{"compound": "BaCuSiTe3", "space_group": "No. 7", "method": "r²SCAN", "volume per atom [Å^3/atom]": 32}
{"compound": "Ag2PbO2", "space_group": "C2/c", "method": "r²SCAN", "volume per atom [Å^3/atom]": 18, "expt.": "volume 17.34 Å³/atom (diffraction)"}
{"compound": "HfVGa", "space_group": "No. 139", "method": "GGA-PBEsol", "volume per atom [Å^3/atom]": 16}
{"compound": "NaSr4B3N6", "space_group": "No. 229", "method": "r²SCAN", "volume per atom [Å^3/atom]": 15, "expt.": "volume 15.48 Å³/atom (diffraction)"}